Compound & Space group & Method & Result & experiment \\
\hline
Ni9CuAl2 & P4/mmm & r2SCAN & shortest Ni–Cu distance 2.48 Å; d$_{NN}$(Ni–Ni) 2.48 Å; shortest Ni–Al distance 2.49 Å & - \\
Li2NpBr6 & P-31m & HSE06 & calculated band gap 3.00 eV & - \\
Li3Sm2DyS6 & C2/m & r²SCAN shifted to the HSE06 gap & long-wavelength refractive index 2.34; optical permittivity ε$_{opt}$ 5.47; index of refraction n for 589 nm light 2.47; Δn (long-wavelength limit) 0.100; 589 nm birefringence 0.121; Abbe value 14 & - \\
BaLaCu$_{2}$As$_{2}$ & P$\bar{3}$m1 & r2SCAN & average Bader volume of Ba 27.3 Å3; average Bader volume of La 22.3 Å3; average Bader volume of Cu 17.6 Å3; average Bader volume of As 27.3 Å3 & - \\
LaRhSn & Pnma & r2SCAN & calculated band gap 0.00 eV & LaRhSn (P-62m): band gap = 0 eV (a metal, no gap) \\
La$_{2}$In$_{2}$Ge & Cmcm & r2SCAN & E$_{form}$ -0.75 eV per atom & - \\
KHo(CO$_{3}$)$_{2}$ & C2/c & r2SCAN & mean Bader effective charge Q$_{B}$ of K 0.89 e; mean Bader effective charge Q$_{B}$ of Ho 2.32 e; mean Bader effective charge Q$_{B}$ of C 2.37 e; mean Bader effective charge Q$_{B}$ of O -1.32 e & - \\
C$_{10}$H$_{7}$F$_{3}$N$_{2}$O$_{2}$ & P2$_{1}$ & r²SCAN+rVV10 shifted to the HSE06 gap & long-wavelength refractive index 1.64; optical permittivity ε$_{opt}$ 2.70; index of refraction n for 589 nm light 1.67; Δn (long-wavelength limit) 0.281; 589 nm birefringence 0.308; Abbe value 31 & - \\
C$_{4}$H$_{12}$FeN$_{10}$S$_{4}$ & P$\bar{1}$ & r²SCAN+rVV10 & Fe-site V$_{zz}$ 5.09 ×10²¹ V/m²; quadrupole asymmetry parameter for iron 0.73 & - \\
V$_{2}$Ru$_{3}$Ir & P2/m & r2SCAN & average interband ε₂ between 800 and 2500 nm 61 & - \\
Mn(VO)2(PO4)2·4H2O & I4/m & HSE06 & max. abs. magnetic moment per Mn atom (within atomic spheres) 4.24 μ_B; max. abs. magnetic moment per V atom (within atomic spheres) 0.75 μ_B; max. abs. magnetic moment per O atom (within atomic spheres) 0.10 μ_B & - \\
SrLa$_{2}$SbN & P4/mmm & r²SCAN+rVV10 & interband ε$_{2}$ at 0.5 eV 24; interband ε$_{2}$ at 0.75 eV 22; interband ε$_{2}$ at 1 eV 11; interband ε$_{2}$ at 1.25 eV 8.1; interband ε$_{2}$ at 1.5 eV 4.6; interband ε$_{2}$ at 2 eV 2.5 & - \\
V$_{3}$C$_{2}$ & P2$_{1}$/m & r2SCAN & average Bader volume of V 9.9 Å3; average Bader volume of C 10.7 Å3 & - \\
TiPdIn & P6$_{3}$/mmc & r2SCAN & In 5p orbital occupancy per atom 2.5; In 5p-band center vs. E$_{F}$ (occupied states) -2.97 eV & - \\
C$_{12}$H$_{14}$N$_{2}$O & P2$_{1}$ & r²SCAN+rVV10 & O-site V$_{zz}$ 16.1 ×10²¹ V/m²; quadrupole asymmetry parameter for oxygen 0.88; absolute value of eQV_zz/h at the oxygen nucleus 9.99 MHz; highest NQR transition frequency for O 2.69 MHz & - \\
La$_{3}$MgAl$_{2}$O$_{9}$ & P$\bar{3}$m1 & r2SCAN & E$_{form}$ -3.36 eV per atom & - \\